DFT results

According to HSE06@PBE, MoWO6 (P4/mmm, No. 123) (biaxially strained by +1.5% in the (001) plane) has a calculated band gap of 1.7 eV.

At the DFT-PBEsol level, LuGa2AlS6 (R3, No. 146) (biaxially strained by +1.5% in the (0001) plane) shows a lattice constant a of 6.350 Å, a lattice constant c of 16.72 Å, a density of 4.553 g/cm³, a mean distance to the nearest neighbour of 2.406 Å, a shortest distance from Lu to its first shell of neighbours of 2.624 Å and a longest distance from Lu to its first shell of neighbours of 2.674 Å.

At the Stillinger-Weber (force field) level, wurtzite ZnSe (biaxially strained by -1% in the (0001) plane) shows a volume of 23 Å³ per atom. Measurements on unstrained ZnSe (P63mc) find a volume of 22.39 Å³/atom (diffraction).

At the GLLB-SC level, WMoS2Se2 (P3m1, No. 156) (biaxially strained by +1% in the (0001) plane, cell otherwise fixed) shows a hole mass (harmonic mean over directions) of 0.737 m_e.

At the RPBE level, Sn3C2Ge (P6_3mc, No. 186) (biaxially strained by +3% in the (11-20) plane, cell otherwise fixed) shows a density of states within about 0.4 eV of the Fermi level of 0.213 states/eV per atom.

At the DFT-PBEsol level, SnSi4CGe4 (R3m, No. 160) (1 GPa) shows a calculated band gap of 0.0 eV.

At the DFT-PBE level, Ru2GeSi (P4/mmm, No. 123) (8 GPa) shows a calculated band gap of 0.0 eV. When RuSi0.5Ge0.5 (alloy, P213) at ambient pressure is measured, the band gap is 0.2 eV (electrical transport).

At the PBE+D3(BJ) level, 2H-NbS2 (2 GPa) shows a density of states within about 0.2 eV of the Fermi level of 0.853 states/eV per atom.